We ran rigid-ion Morse (force field) on SnO2 [P6222] and found that its average volume per atom is 24.0 Å3/atom. Experimentally, SnO2 (P42/mnm) has a volume of 11.91 Å³/atom (diffraction). We ran DFT (PBEsol) on tetragonal MnFeCo₃Ni₃ [P4mm] (+1% uniaxial strain parallel to [110]) and found that its average volume per atom is 10.6 Å3/atom. We ran PBE+D3(BJ) on Cu2ClI [P4mm] and found that its average volume per atom is 21.6 Å3/atom. When 2H-silicon carbide (-2% uniaxial strain parallel to [1-100]) is calculated with GFN1-xTB (tight binding), the average volume per atom is 11.2 Å3/atom. Measurements on unstrained SiC (P63mc) find a volume of 10.34 Å³/atom (diffraction). We ran DFT-LDA on rhombohedral ordered Ge₀.₂₅Si₀.₇₅O₂ [R3m] and found that its average volume per atom is 17.7 Å3/atom. We ran rev-vdW-DF2 on trigonal ordered Ti₁.₅Hf₁.₅AlC₂ [P-3m1] and found that its average volume per atom is 14.0 Å3/atom. We ran GFN1-xTB (tight binding) on orthorhombic Mo₃ReS₈ [Pmm2] (-3% (010) biaxial strain) (remark: doubtful: it relaxed to a cell whose proportions differ from the given one's by over 8%) and found that its average volume per atom is 16.8 Å3/atom. When monoclinic ordered BiTa₀.₅Nb₀.₅O₄ [Pm] is calculated with SevenNet-0 (machine-learned potential), the average volume per atom is 14.8 Å3/atom. When germanium-IV (under 2.5 GPa) is calculated with DFT-LDA, the average volume per atom is 19.5 Å3/atom. Experiment gives Ge (Fd-3m) at ambient pressure a volume of 22.63 Å³/atom (298 K, diffraction). We ran DFT (PBE) on trigonal TiSi₂TaC₄ [P3m1] (+1.5% uniaxial strain parallel to [0001]) and found that its average volume per atom is 12.3 Å3/atom. When Pb2BeS2Se [P3m1] is calculated with DFT (PBEsol), the average volume per atom is 22.9 Å3/atom. We ran DFT (PBEsol) on CaCu5-type lanthanum pentanickel (under 4 GPa) and found that its average volume per atom is 13.4 Å3/atom. When LaNi5 (P6/mmm) at ambient pressure is measured, the volume is 14.42 Å³/atom (diffraction). We ran DFT (PBEsol) on SnMg [Fm-3m] and found that its average volume per atom is 25.6 Å3/atom. When monoclinic HfPtSe₄ [P2/m] (+1% (100) biaxial strain) is calculated with PET-OMAD-S+D3(BJ) (machine-learned potential), the average volume per atom is 20.9 Å3/atom. We ran r2SCAN meta-GGA on CsCl-type TiCo and found that its average volume per atom is 13.3 Å3/atom. When trigonal TiMoCN [P3m1] (-1.2% (10-10) biaxial strain) is calculated with DFT (PBEsol), the average volume per atom is 9.9 Å3/atom. We ran DFT (PBEsol) on trigonal ordered In₀.₅Ga₀.₅Sb [P3m1] (-1% uniaxial strain parallel to [11-20]) and found that its average volume per atom is 31.4 Å3/atom. We ran PET-OMat-S (machine-learned potential) on Ni2HgSi [P4/mmm] (at 8 GPa) and found that its average volume per atom is 12.8 Å3/atom. When monoclinic hafnium tetrachloride (HfCl₄) [P2/c] is calculated with vdW-DF-cx, the average volume per atom is 26.9 Å3/atom. Experiment gives it a volume of 27.35 Å³/atom (diffraction). When orthorhombic AlB₂N₃ [Cmcm] (under 8 GPa) is calculated with rev-vdW-DF2, the average volume per atom is 9.1 Å3/atom. We ran PBE+D3(BJ) on Ga3PAsSb [Cm] and found that its average volume per atom is 24.3 Å3/atom. When La3TiAl2O9 [P4/mmm] (+1% uniaxial strain along [110]) is calculated with PET-OMat-S (machine-learned potential), the average volume per atom is 11.6 Å3/atom. We ran DFT (PBEsol) on monoclinic silica (SiO₂) [C2/c] (-3% uniaxial strain parallel to [010]) and found that its average volume per atom is 14.5 Å3/atom. In the lab, unstrained SiO2 (C2/c) shows a volume of 17.22 Å³/atom (diffraction). We ran DFT-LDA on tetragonal AuO₄I [I-42m] (remark: doubtful: it relaxed to a cell whose proportions differ from the given one's by over 8%) and found that its average volume per atom is 14.6 Å3/atom. When rhombohedral Ti₄C₃ [R3m] is calculated with MEAM (force field) (remark: doubtful: it relaxed to a cell whose proportions differ from the given one's by over 8%), the average volume per atom is 12.0 Å3/atom. We ran DFT (PBE) on orthorhombic Ba₂FeAs₂ [Ibam] and found that its average volume per atom is 30.1 Å3/atom. When half-Heusler titanium nickel tin [F-43m] is calculated with SevenNet-0+D3(BJ) (machine-learned potential), the average volume per atom is 16.9 Å3/atom. As measured, TiNiSn (F-43m) has a volume of 17.47 Å³/atom (diffraction). When tetragonal PbSrZrSnO₆ [P4/mmm] (under 7.5 GPa) is calculated with DFT (PBEsol), the average volume per atom is 13.3 Å3/atom. We ran PET-OMAD-S+D3(BJ) (machine-learned potential) on Ga2ScAlO6 [P1] (+0.5% biaxial strain in the (100) plane) and found that its average volume per atom is 10.6 Å3/atom. When tetragonal Fe₂CoNi [P4/mmm] is calculated with MACE-MPA-0 (machine-learned potential), the average volume per atom is 11.7 Å3/atom. We ran DFT (PBE) on orthorhombic MgSnP₂ [Ima2] and found that its average volume per atom is 31.0 Å3/atom. When orthorhombic CsNO [Amm2] is calculated with MACE-MPA-0 (machine-learned potential) (remark: doubtful: it relaxed to a cell whose proportions differ from the given one's by over 8%), the average volume per atom is 25.0 Å3/atom.